First-principles data

Mn3NiN (space group Pm-3m, No. 221); PBEsol; cell parameter a 3.729 Å; density 7.606 g/cm³; average nearest-neighbor distance 2.019 Å; minimum distance from Mn to its nearest neighbors 1.865 Å; longest center-to-vertex distance in the Mn coordination polyhedron 1.865 Å [experiment: a = 3.886 Å (295 K)]